DFT results

formula	space group	case	method	result	expt.
Li-Mg compound Li5Mg3	Cmmm	-	PET-OMAD-S (machine-learned potential)	Voigt–Reuss–Hill shear modulus 11.67 GPa; modulus of elasticity (Hill average) 29.71 GPa; highest phonon frequency at q = 0 for the cell used in the calculation 331.9 1/cm; Poisson's ratio (Voigt–Reuss–Hill average) 0.273; aggregate compressional wave velocity VP 5.768 km s⁻¹; transverse elastic wave velocity in the polycrystal 3.224 km s⁻¹	-
ScAl2N3	P3m1	+1% uniaxial strain along [0001]	DFT (PBEsol)	Voigt–Reuss–Hill shear modulus 58.98 GPa; modulus of elasticity (Hill average) 158.8 GPa; elastic constant C11 307.1 GPa; elastic constant C12 113.6 GPa; elastic constant C13 84.66 GPa	-
KH	Fm-3m	-	PET-OMAD-S (machine-learned potential)	Voigt–Reuss–Hill shear modulus 10.78 GPa; modulus of elasticity (Hill average) 25.75 GPa; elastic constant C11 30.97 GPa; elastic constant C12 5.63 GPa; elastic constant C44 9.67 GPa; Poisson's ratio (Voigt–Reuss–Hill average) 0.195	-
CaSi2Ge2	P-3m1	-	MACE-MPA-0 (machine-learned potential)	Voigt–Reuss–Hill shear modulus 12.47 GPa; modulus of elasticity (Hill average) 34.81 GPa; elastic constant C11 68.59 GPa; elastic constant C12 63.14 GPa; elastic constant C13 39.16 GPa; elastic constant C33 82.95 GPa	-
YScSb2	P4/mmm	-	DFT (PBEsol)	Voigt–Reuss–Hill shear modulus 37.36 GPa; modulus of elasticity (Hill average) 94.58 GPa; highest phonon frequency at q = 0 for the cell used in the calculation 199.8 1/cm; mixing energy relative to YSb and ScSb in the Fm-3m structure 34.84 meV per atom; Poisson's ratio (Voigt–Reuss–Hill average) 0.266; aggregate compressional wave velocity VP 4.468 km s⁻¹	-
Cd2SeS	P-4m2	-	DFT (PBEsol)	Voigt–Reuss–Hill shear modulus 16.34 GPa; modulus of elasticity (Hill average) 44.73 GPa; highest phonon frequency at q = 0 for the cell used in the calculation 270.7 1/cm; mixing energy relative to CdS and CdSe in the F-43m structure 5.794 meV per atom; Poisson's ratio (Voigt–Reuss–Hill average) 0.369; aggregate compressional wave velocity VP 3.865 km s⁻¹	-
YTi3N4 (yttrium titanium nitride)	Pm-3m	-	PET-OMAD-S (machine-learned potential)	Voigt–Reuss–Hill shear modulus 165.9 GPa; modulus of elasticity (Hill average) 406.3 GPa; highest phonon frequency at q = 0 for the cell used in the calculation 721.6 1/cm; mixing energy relative to YN and TiN in the Fm-3m structure 211.2 meV per atom; Poisson's ratio (Voigt–Reuss–Hill average) 0.225; aggregate compressional wave velocity VP 9.074 km s⁻¹	-
atokite (Pd3Sn)	-	lattice parameters set to Pd3Pb values	PET-OMAD-S (machine-learned potential)	Voigt–Reuss–Hill shear modulus 49.05 GPa; modulus of elasticity (Hill average) 129.8 GPa; elastic constant C11 177.8 GPa; elastic constant C12 94.42 GPa; elastic constant C44 54.67 GPa; Poisson's ratio (Voigt–Reuss–Hill average) 0.323	-
HfNiGe (hafnium nickel germanide)	F-43m	-	PET-OMat-S (machine-learned potential)	Voigt–Reuss–Hill shear modulus 84.65 GPa; modulus of elasticity (Hill average) 211.8 GPa; elastic constant C11 252.6 GPa; elastic constant C12 86.52 GPa; elastic constant C44 85.74 GPa; Poisson's ratio (Voigt–Reuss–Hill average) 0.251	-
Ru4Al3Si (ruthenium aluminum silicide)	Im-3m	-	PET-OMAD-S (machine-learned potential)	Voigt–Reuss–Hill shear modulus 111.0 GPa; modulus of elasticity (Hill average) 284.8 GPa; highest phonon frequency at q = 0 for the cell used in the calculation 371.6 1/cm; mixing energy relative to RuAl and RuSi in the Pm-3m structure -40.61 meV per atom; Poisson's ratio (Voigt–Reuss–Hill average) 0.283; aggregate compressional wave velocity VP 6.648 km s⁻¹	-
AlGaN2 (aluminum gallium nitride)	R-3m	-	DFT (PBEsol)	Voigt–Reuss–Hill shear modulus 177.5 GPa; modulus of elasticity (Hill average) 429.9 GPa; elastic constant C11 544.5 GPa; elastic constant C12 122.8 GPa; elastic constant C13 77.45 GPa	-
K4HBr3	Pm-3m	-	PET-OMAD-S (machine-learned potential)	Voigt–Reuss–Hill shear modulus 8.87 GPa; modulus of elasticity (Hill average) 22.34 GPa; highest phonon frequency at q = 0 for the cell used in the calculation 315.1 1/cm; Poisson's ratio (Voigt–Reuss–Hill average) 0.259; aggregate compressional wave velocity VP 3.328 km s⁻¹; transverse elastic wave velocity in the polycrystal 1.897 km s⁻¹	-
AuAg2Pd	P-6m2	-	DFT (PBEsol)	Voigt–Reuss–Hill shear modulus 42.04 GPa; modulus of elasticity (Hill average) 115.5 GPa; elastic constant C11 210.7 GPa; elastic constant C12 133.8 GPa; elastic constant C13 107.9 GPa; elastic constant C33 243.7 GPa	-
wurtzite aluminum monophosphide	-	-	PET-OMAD-S (machine-learned potential)	Voigt–Reuss–Hill shear modulus 40.24 GPa; modulus of elasticity (Hill average) 103.8 GPa; elastic constant C11 140.9 GPa; elastic constant C12 60.21 GPa; elastic constant C13 44.19 GPa; elastic constant C33 161.5 GPa	-
Zn3CdTe4 (zinc cadmium telluride)	P-43m	-	PET-OMAD-S (machine-learned potential)	Voigt–Reuss–Hill shear modulus 21.72 GPa; modulus of elasticity (Hill average) 56.52 GPa; highest phonon frequency at q = 0 for the cell used in the calculation 179.5 1/cm; mixing energy relative to CdTe and ZnTe in the F-43m structure 9.249 meV per atom; Poisson's ratio (Voigt–Reuss–Hill average) 0.301; aggregate compressional wave velocity VP 3.640 km s⁻¹	-
zinc monoselenide	-	-	DFT (PBEsol)	Voigt–Reuss–Hill shear modulus 28.72 GPa; modulus of elasticity (Hill average) 75.24 GPa; elastic constant C11 89.66 GPa; elastic constant C12 54.10 GPa; elastic constant C44 39.61 GPa	shear modulus 29 GPa (polycrystal, 298 K), Young's modulus 69 GPa, C11 80.96 GPa (cubic, single crystal, 298 K), C12 46.2 GPa, C44 44 GPa (cubic, 293 K)
CsCl-type MgRh	Pm-3m	-	PET-OMAD-S (machine-learned potential)	Voigt–Reuss–Hill shear modulus 62.64 GPa; modulus of elasticity (Hill average) 160.4 GPa; elastic constant C11 180.0 GPa; elastic constant C12 92.38 GPa; elastic constant C44 79.58 GPa; Poisson's ratio (Voigt–Reuss–Hill average) 0.280	-
matlockite-type BaFI	P4/nmm	-	DFT (PBEsol)	Voigt–Reuss–Hill shear modulus 17.22 GPa; modulus of elasticity (Hill average) 44.15 GPa; elastic constant C11 60.95 GPa; elastic constant C12 25.40 GPa; elastic constant C13 27.23 GPa	C11 55.8 GPa (sound velocities)
BeZnSeTe	R3m	+1% uniaxial strain along [0001]	DFT (PBEsol)	Voigt–Reuss–Hill shear modulus 34.40 GPa; modulus of elasticity (Hill average) 87.09 GPa; elastic constant C11 114.2 GPa; elastic constant C12 38.63 GPa; elastic constant C13 31.64 GPa	-
β-trimagnesium diarsenide	-	-	PET-OMAD-S (machine-learned potential)	Voigt–Reuss–Hill shear modulus 24.57 GPa; modulus of elasticity (Hill average) 64.02 GPa; elastic constant C11 97.12 GPa; elastic constant C12 44.99 GPa; elastic constant C13 29.91 GPa; elastic constant C33 86.04 GPa	-
B1 magnesium telluride	-	-	DFT (PBEsol)	Voigt–Reuss–Hill shear modulus 33.15 GPa; modulus of elasticity (Hill average) 81.56 GPa; elastic constant C11 100.3 GPa; elastic constant C12 25.34 GPa; elastic constant C44 30.54 GPa	-
TiHfCN	P4/mmm	-	SevenNet-0 (machine-learned potential)	Voigt–Reuss–Hill shear modulus 144.9 GPa; modulus of elasticity (Hill average) 368.8 GPa; elastic constant C11 511.9 GPa; elastic constant C12 276.5 GPa; elastic constant C13 101.2 GPa; elastic constant C33 483.8 GPa	-
Hg3STe2	I-4m2	-	DFT (PBEsol)	Voigt–Reuss–Hill shear modulus 13.43 GPa; modulus of elasticity (Hill average) 36.74 GPa; elastic constant C11 72.04 GPa; elastic constant C12 28.53 GPa; elastic constant C13 40.78 GPa; elastic constant C33 54.81 GPa	-
SiOs	Pm-3m	-	PET-MAD-S 1.6 (machine-learned potential)	Voigt–Reuss–Hill shear modulus 140.2 GPa; modulus of elasticity (Hill average) 356.2 GPa; elastic constant C11 440.8 GPa; elastic constant C12 167.3 GPa; elastic constant C44 142.6 GPa; Poisson's ratio (Voigt–Reuss–Hill average) 0.270	-